Simulation summary

Crystal & Symmetry & System & experiment & Method & Remark & Result \\
\hline
NbP & I4₁md & - & density 6.504 g/cm³ (X-ray), a = 3.334, c = 11.378 Å (β, NbAs type) & PBEsol & - & density 6.621 g/cm³; mean distance to the nearest neighbour 2.517 Å; lattice constant a 3.319 Å; lattice constant c 11.28 Å; mean distance from the Nb site to its 6 nearest neighbours 2.521 Å \\
Zn₂CdO₃ & P6₃mc & - & - & PBEsol & - & density 6.159 g/cm³; mean distance to the nearest neighbour 1.990 Å; lattice constant a 3.315 Å; lattice constant c 16.50 Å; mean distance from the O site to its 4 nearest neighbours 2.046 Å \\
ScSbSeTe₂ & Imm2 & - & - & r²SCAN & - & density 5.738 g/cm³; mean distance to the nearest neighbour 2.887 Å; lattice constant a 3.905 Å; lattice constant b 5.819 Å; lattice constant c 25.51 Å; mean distance from the Sc site to its 6 nearest neighbours 2.882 Å \\
ScNaO₂ & I4₁/amd & - & - & PBE & - & density 3.560 g/cm³; mean distance to the nearest neighbour 2.136 Å; lattice constant a 4.437 Å; lattice constant c 9.474 Å; mean distance from the Sc site to its 6 nearest neighbours 2.190 Å \\
Ge₃HfTi₂O₉ & P4mm & - & - & PBE & - & density 5.218 g/cm³; mean distance to the nearest neighbour 1.960 Å; lattice constant a 3.819 Å; mean distance from the Ge site to its 4 nearest neighbours 2.238 Å \\
MoSi & P2₁3 & +1.2% biaxial strain in the (110) plane & - & PBE & - & density 6.985 g/cm³; mean distance to the nearest neighbour 2.454 Å; shortest distance from Si to its first shell of neighbours 2.443 Å; longest distance from Si to its first shell of neighbours 3.050 Å; strain normal to the (110) plane -0.792 % \\
CuCdZn2O4 & Pm & - & - & PBE & - & density 5.806 g/cm³; mean distance to the nearest neighbour 2.016 Å; lattice constant a 5.477 Å; lattice constant b 3.398 Å; lattice constant c 5.710 Å; β of the conventional cell 93.89 ° \\
ordered Hf₀.₇₅Ti₀.₂₅O₂ & Pmm2 & - & - & PBE & - & density 8.920 g/cm³; mean distance to the nearest neighbour 1.997 Å; lattice constant a 3.531 Å; lattice constant b 7.133 Å; lattice constant c 5.258 Å; mean distance from the Ti site to its 4 nearest neighbours 1.948 Å \\
ZrSc₂PbO₆ & I4̄2m & - & - & PBEsol & - & density 6.498 g/cm³; mean distance to the nearest neighbour 2.137 Å; lattice constant a 5.499 Å; lattice constant c 8.185 Å; mean distance from the Sc site to its 6 nearest neighbours 2.076 Å \\
SiO₂ & Ima2 & +1% biaxial strain in the (001) plane & unstrained SiO2 (hexagonal): density 2650 kg/m³ (298 K) & PBEsol & - & density 1.796 g/cm³; mean distance to the nearest neighbour 1.628 Å; shortest distance from Si to its first shell of neighbours 1.623 Å; longest distance from Si to its first shell of neighbours 1.637 Å; strain normal to the (001) plane 0.278 % \\
PrRu2Si2 & I4/mmm & - & - & PBE & - & density 7.681 g/cm³; mean distance to the nearest neighbour 2.555 Å; lattice constant a 4.207 Å; lattice constant c 9.750 Å; mean distance from the Ru site to its 4 nearest neighbours 2.389 Å \\
RuIr2NiSi8 & Cm & - & - & PBE & - & density 7.115 g/cm³; mean distance to the nearest neighbour 2.400 Å; lattice constant a 13.38 Å; lattice constant b 3.967 Å; lattice constant c 6.859 Å; β of the conventional cell 99.61 ° \\
Ta4C3Si & P63/mmc & - & - & PBEsol & - & density 13.38 g/cm³; mean distance to the nearest neighbour 2.250 Å; lattice constant a 3.159 Å; lattice constant c 22.63 Å; mean distance from the Ta site to its first shell of neighbours 2.209 Å \\
AgInS2 & P63/mmc & - & AgInS2 (chalcopyrite, I-42d): density 5 g/cm³ (X-ray) & PBEsol & - & density 6.120 g/cm³; mean distance to the nearest neighbour 2.662 Å; lattice constant a 3.710 Å; lattice constant c 13.06 Å; mean distance from the Ag site to its 6 nearest neighbours 2.760 Å \\
AlGa₂In₃P₆ & P3m1 & - & - & PBEsol & - & density 4.241 g/cm³; mean distance to the nearest neighbour 2.417 Å; lattice constant a 3.990 Å; lattice constant c 19.79 Å; mean distance from the P site to its 4 nearest neighbours 2.455 Å \\
Pb₄S₂SeTe & I4̄m2 & - & - & r²SCAN & - & density 7.720 g/cm³; mean distance to the nearest neighbour 2.986 Å; lattice constant a 6.200 Å; lattice constant c 12.30 Å; mean distance from the Pb site to its 6 nearest neighbours 3.094 Å \\
LuLaS₃ & P3m1 & - & - & PBE & - & density 5.559 g/cm³; mean distance to the nearest neighbour 2.753 Å; lattice constant a 4.473 Å; lattice constant c 7.068 Å; mean distance from the Lu site to its 4 nearest neighbours 2.641 Å \\
Nb3Ru2Al3 & Pmm2 & - & - & PBE & - & density 7.385 g/cm³; mean distance to the nearest neighbour 2.668 Å; lattice constant a 3.311 Å; lattice constant b 4.359 Å; lattice constant c 8.753 Å; mean distance from the Nb site to its 14 nearest neighbours 2.933 Å \\
Sn₃Ti₃N₈ & P6̄ & - & - & PBE & - & density 4.655 g/cm³; mean distance to the nearest neighbour 1.958 Å; lattice constant a 8.640 Å; lattice constant c 3.376 Å; mean distance from the Ti site to its 4 nearest neighbours 1.930 Å \\
HfZr₂O₆ & Immm & - & - & PBEsol & - & density 7.848 g/cm³; mean distance to the nearest neighbour 2.180 Å; lattice constant a 3.572 Å; lattice constant b 5.052 Å; lattice constant c 10.71 Å; mean distance from the Hf site to its 8 nearest neighbours 2.178 Å \\
AlGa₂SbAs₂ & Imm2 & - & - & PBE & - & density 4.700 g/cm³; mean distance to the nearest neighbour 2.536 Å; lattice constant a 4.180 Å; lattice constant b 4.186 Å; lattice constant c 17.69 Å; mean distance from the Sb site to its 4 nearest neighbours 2.645 Å \\
Ta2Nb4C3 & C2/m & C2/m order with 39% unlike pairs & - & r²SCAN & - & density 10.13 g/cm³; mean distance to the nearest neighbour 2.193 Å; lattice constant a 11.31 Å; lattice constant b 3.127 Å; lattice constant c 7.349 Å; β of the conventional cell 103.9 ° \\
NaK₃Te₂O₈ & P3̄m1 & - & - & r²SCAN & - & density 3.580 g/cm³; mean distance to the nearest neighbour 2.034 Å; lattice constant a 6.040 Å; lattice constant c 7.686 Å; mean distance from the Te site to its 4 nearest neighbours 1.819 Å \\
NiFe & R-3m & - & NiFe (tetrataenite, P4/mmm): density 8.28 g/cm³ & PBE & - & density 8.399 g/cm³; mean distance to the nearest neighbour 2.516 Å; lattice constant a 2.516 Å; lattice constant c 12.39 Å; shortest distance from Ni to another atom 2.516 Å \\
Ag₂Si₂O₅ & P2 & - & - & PBE & - & density 4.311 g/cm³; mean distance to the nearest neighbour 1.791 Å; lattice constant a 6.631 Å; lattice constant b 4.980 Å; lattice constant c 8.852 Å; β of the conventional cell 112.0 ° \\
cubic CsMnF3 & Pm-3m & - & a = 4.331 Å (cubic perovskite, metastable high-pressure phase) & PBEsol & not the ground state & density 5.126 g/cm³; mean distance to the nearest neighbour 2.326 Å; lattice constant a 4.297 Å; mean distance from the Mn site to its 6 nearest neighbours 2.148 Å \\
Sn₂GePb & P3m1 & - & - & PBEsol & - & density 6.517 g/cm³; mean distance to the nearest neighbour 2.752 Å; lattice constant a 4.499 Å; lattice constant c 7.520 Å; mean distance from the Pb site to its 4 nearest neighbours 2.813 Å \\
Rh₂BaB₂ & I4/mmm & - & a = 3.915, c = 11.25 Å (diffraction) & PBE & - & density 6.865 g/cm³; mean distance to the nearest neighbour 2.382 Å; lattice constant a 3.928 Å; lattice constant c 11.44 Å; mean distance from the Rh site to its 4 nearest neighbours 2.110 Å \\
Ti3Se4 & C2/m & - & - & PBEsol & - & density 5.813 g/cm³; mean distance to the nearest neighbour 2.537 Å; lattice constant a 13.38 Å; lattice constant b 3.471 Å; lattice constant c 6.385 Å; β of the conventional cell 117.7 ° \\
ordered Hf₀.₇₅Zr₀.₂₅O₂ & Amm2 & - & - & PBEsol & - & density 9.611 g/cm³; mean distance to the nearest neighbour 2.061 Å; lattice constant a 3.561 Å; lattice constant b 7.120 Å; lattice constant c 10.29 Å; mean distance from the Zr site to its 4 nearest neighbours 2.073 Å \\
NiPd & Pmmn & spins alternating (110) planes & - & PBE & - & density 10.33 g/cm³; mean distance to the nearest neighbour 2.561 Å \\
SrCaF₂I₂ & R3̄m & - & - & PBEsol & - & density 4.167 g/cm³; mean distance to the nearest neighbour 2.773 Å; lattice constant a 4.094 Å; lattice constant c 34.55 Å; mean distance from the Ca site to its 6 nearest neighbours 3.042 Å \\